Calculated properties

Within LAK, Ag7Al2 (P-3m1) is found to have a density of states within about 0.2 eV of the Fermi level of 0.269 states/eV per atom.
Ag2Te2Se (C2/m) (-1.5% biaxial strain in the (001) plane) was studied in HSE06, where its density of states within about 0.2 eV of the Fermi level equals 0.361 states/eV per atom.
Within GGA-PBEsol, Pb5Bi2O2 (P4/mmm) is found to have a density of states within about 0.2 eV of the Fermi level of 0.093 states/eV per atom.
Within r2SCAN+D3(BJ)-ATM+SOC, Au3Ag4 (I4/mmm) is found to have a density of states within about 0.2 eV of the Fermi level of 0.257 states/eV per atom.
V2CrC6 (P6/mmm) (with the lattice vectors of V2CrB6) was studied in r²SCAN, where its density of states within about 0.2 eV of the Fermi level equals 0.624 states/eV per atom, its spin polarisation near the Fermi level equals 52.62 % and its largest spin moment on one atom equals 2.264 μB.
Within r²SCAN, ZrTaNb (P3m1) ((0001) in-plane biaxial strain of -2.4%) is found to have a density of states within about 0.2 eV of the Fermi level of 1.232 states/eV per atom, a mean Fermi velocity of 3.090 10⁵ m/s, an energy relative to the unstrained cell of 16.12 meV/atom and a mean in-plane stress, positive in tension of -5.425 GPa.
NbCo8 (I4/mmm) was studied in BEEF-vdW, where its density of states within about 0.2 eV of the Fermi level equals 1.137 states/eV per atom, its spin polarisation near the Fermi level equals -66.58 % and its largest spin moment on one atom equals 1.395 μB.
Mn2Mo3Pt2Ni3 (P4/mmm) was studied in v2-sregTM, where its density of states within about 0.2 eV of the Fermi level equals 0.770 states/eV per atom, its spin polarisation near the Fermi level equals -6.00 % and its largest spin moment on one atom equals 3.467 μB.
Within GGA-PBEsol, Pd5AuSb (P4/mmm) is found to have a density of states within about 0.2 eV of the Fermi level of 0.524 states/eV per atom, a shear modulus (Hill average) of 45.27 GPa, a Young's modulus (Hill average) of 124.7 GPa, an elastic constant C11 of 201.2 GPa, an elastic constant C12 of 147.6 GPa and an elastic constant C13 of 154.8 GPa.
Al3PBi2 (P4/mmm) was studied in r²SCAN, where its density of states within about 0.2 eV of the Fermi level equals 0.432 states/eV per atom.
Within GGA-PBEsol, V2CoNi2Si4 (P3m1) is found to have a density of states within about 0.2 eV of the Fermi level of 0.586 states/eV per atom, a spin polarisation near the Fermi level of 52.84 %, a shear modulus (Hill average) of 67.19 GPa, a Young's modulus (Hill average) of 179.1 GPa, an elastic constant C11 of 258.2 GPa and an elastic constant C12 of 144.8 GPa.
Within r2SCAN+SOC, ordered Pt2Al2.5In0.5 (Cm) is found to have a density of states within about 0.2 eV of the Fermi level of 0.171 states/eV per atom.
Ni4AuSn (C2/m) was studied in GGA-PBEsol (remark: doubtful: the average over energy may be far from the value at the Fermi level itself, and can even change the other way), where its density of states within about 0.2 eV of the Fermi level equals 0.925 states/eV per atom.
TaCr2Co5 (Cmmm) was studied in r2SCAN+rVV10, where its density of states within about 0.2 eV of the Fermi level equals 1.064 states/eV per atom.
Within r²SCAN, Sc4TiCd5 (P4/mmm) ((110) in-plane biaxial strain of +1%) is found to have a density of states within about 0.2 eV of the Fermi level of 0.786 states/eV per atom, a spin polarisation near the Fermi level of 2.03 % and a largest spin moment on one atom of 1.154 μB.
Mg2RuCu (P4/mmm) ((110) in-plane biaxial strain of +2%) was studied in HISS, where its density of states within about 0.2 eV of the Fermi level equals 0.310 states/eV per atom, its mean Fermi velocity equals 5.970 10⁵ m/s, its energy relative to the unstrained cell equals 6.817 meV/atom and its mean in-plane stress, positive in tension equals 3.596 GPa.
Ta3SnGe5 (C2) was studied in GGA-PBEsol, where its density of states within about 0.2 eV of the Fermi level equals 0.378 states/eV per atom.
LaB4C4 (P-6m2) was studied in r²SCAN, where its density of states within about 0.2 eV of the Fermi level equals 0.400 states/eV per atom.
NbMnPd6 (P4/mmm) (at 10 GPa) was studied in HSE12, where its density of states within about 0.2 eV of the Fermi level equals 0.155 states/eV per atom, its spin polarisation near the Fermi level equals 15.24 %, its shear modulus (Hill average) equals 102.6 GPa, its Young's modulus (Hill average) equals 267.6 GPa, its elastic constant C11 equals 333.7 GPa and its elastic constant C12 equals 174.8 GPa.
Zr3Cu (Pm-3m) was studied in GGA-PBEsol, where its density of states within about 0.2 eV of the Fermi level equals 1.226 states/eV per atom and its mean Fermi velocity equals 2.986 10⁵ m/s.
Ni3GeS4 (Pmm2) was studied in GGA-PBEsol, where its density of states within about 0.2 eV of the Fermi level equals 0.728 states/eV per atom, its shear modulus (Hill average) equals 23.96 GPa, its Young's modulus (Hill average) equals 66.54 GPa, its Poisson's ratio (Hill average) equals 0.389, its longitudinal speed of sound in a polycrystal equals 5.242 km/s and its transverse speed of sound in a polycrystal equals 2.236 km/s.
Within WC, Ni7Pd2 (P-62m) is found to have a density of states within about 0.2 eV of the Fermi level of 1.873 states/eV per atom, a spin polarisation near the Fermi level of -79.02 % and a largest spin moment on one atom of 0.763 μB.
Within LAK, CaAuBi (P4/nmm) is found to have a density of states within about 0.2 eV of the Fermi level of 0.214 states/eV per atom.
Sr2CuO3 (Immm) was studied in r²SCAN, where its density of states within about 0.2 eV of the Fermi level equals 0.116 states/eV per atom.
Pd7In (I4/mmm) (at 5 GPa) was studied in vdW-DF-C09, where its density of states within about 0.2 eV of the Fermi level equals 1.230 states/eV per atom.
Ti2Mo2AgCu3 (P4mm) was studied in LDA, where its density of states within about 0.2 eV of the Fermi level equals 1.063 states/eV per atom.
SmB5C (P4mm) ((001) in-plane biaxial strain of +0.5%) was studied in SCAN+rVV10, where its density of states within about 0.2 eV of the Fermi level equals 0.598 states/eV per atom, its spin polarisation near the Fermi level equals 80.83 %, its largest spin moment on one atom equals 5.506 μB, its energy relative to the unstrained cell equals 0.647 meV/atom and its mean in-plane stress, positive in tension equals 2.494 GPa.
Within r2SCAN+SOC, Rh3ReAs4 (Pm) ((001) biaxial strain, ε∥ = +2%, ε⊥ = 0) is found to have a density of states within about 0.2 eV of the Fermi level of 0.502 states/eV per atom.
Mn3Sn (Fm-3m) (-4.5% uniaxial strain along [001], other dimensions held) was studied in PBEsol+SOC (remark: not the ground state; doubtful), where its density of states within about 0.2 eV of the Fermi level equals 0.716 states/eV per atom, its largest spin moment on one atom equals 2.919 μB and its largest orbital moment on one atom, in size equals 0.023 μB. When unstrained Mn3Sn (hexagonal, AB-stacked breathing kagome, P63/mmc) is measured, the ordered moment is 3 μB (for Mn, neutron diffraction).
Sr2RhCdN (P4/mmm) was studied in LDA, where its density of states within about 0.2 eV of the Fermi level equals 0.403 states/eV per atom.
Within GW (G0W0 from PBEsol), ZrPt3 (I4/mmm) is found to have a density of states within about 0.2 eV of the Fermi level of 0.422 states/eV per atom and a mean Fermi velocity of 4.334 10⁵ m/s.
Within HSE06, TaNb2W4Ru (R-3m) is found to have a density of states within about 0.2 eV of the Fermi level of 0.375 states/eV per atom, a shear modulus (Hill average) of 126.1 GPa, a Young's modulus (Hill average) of 328.2 GPa, an elastic constant C11 of 433.9 GPa, an elastic constant C12 of 190.6 GPa and an elastic constant C13 of 194.5 GPa.